RhScMg (I4mm) by r2SCAN meta-GGA -> direction-averaged ρλ 68.33 10⁻¹⁶ Ω m²
Mo (Im-3m), -3% uniaxial strain along [001] by HSE06 hybrid DFT -> calculated VBM–CBM gap 0.00 eV [experiment: unstrained Mo (Im-3m): band gap = 0 eV (a metal, no gap)]
MoTiS4 (R3m), -0.8% [1-100] uniaxial strain by HSE06+D3(BJ) -> D(E) averaged from about 0.2 eV below to about 0.2 eV above EF 0.144 states/eV per atom, E(ε) − E(0) 0.672 meV per atom, uniaxial stress σ (positive in tension) -1.599 GPa
kesterite ZnAg2SiS4, +0.8% [110] uniaxial strain by HSE06 hybrid DFT -> atomic volume 21.1 Å3/atom
SnSb3 (R-3m) by SevenNet-l3i5 (machine-learned potential) -> formation enthalpy 0.00 eV/atom
scheelite-type VYO4 (I4_1/a), -2% [001] uniaxial strain by r2SCAN meta-GGA (remark: without LO-TO splitting) -> top zone-centre optical mode 850 1/cm [experiment: unstrained VYO4 (I41/a): highest zone-centre phonon = 829 cm⁻¹ (Raman)]
HgLiFrS2 (I-4m2) by PET-MAD-S 1.6+D3(BJ) (machine-learned potential) -> atomic volume 26.8 Å3/atom
Mo5HfGe2 (P-4m2) by DFT (PBEsol) -> D(E) averaged from about 0.2 eV below to about 0.2 eV above EF 0.472 states/eV per atom, arithmetic mean of the Voigt and Reuss shear moduli 119.4 GPa, Hill-averaged Young's modulus 305.3 GPa, second-order elastic constant C11 436.2 GPa, second-order elastic constant C12 132.4 GPa, second-order elastic constant C13 131.4 GPa
CaK2I2Br2 (Cm) by SevenNet-l3i5+D3(BJ) (machine-learned potential) -> atomic volume 36.6 Å3/atom
CaCsP (P4/nmm), (001) plane strained biaxially by -0.5% by r2SCAN meta-GGA -> minimum optical phonon frequency ω_min at the Γ point (imaginary modes negative) 50.46 1/cm, average ε∞ 5.242, mean long-wavelength refractive index 2.290, extraordinary minus ordinary refractive index -0.043
Cr2AlB (P63/mmc), +1.6% uniaxial strain along [11-20], other dimensions held by DFT-LDA -> D(E) averaged from about 0.2 eV below to about 0.2 eV above EF 0.858 states/eV per atom, E(ε) − E(0) 2.923 meV per atom, uniaxial stress σ (positive in tension) 5.150 GPa
MgSeO4 (Pmn2_1) by PET-OMat-S (machine-learned potential) -> arithmetic mean of the Voigt and Reuss shear moduli 35.29 GPa, Hill-averaged Young's modulus 89.15 GPa, isotropic Poisson ratio (VRH) 0.263, longitudinal wave speed cL in a polycrystal 5.421 km s⁻¹, aggregate shear-wave velocity VS 3.073 km s⁻¹, Debye temperature derived from elastic moduli 439.6 K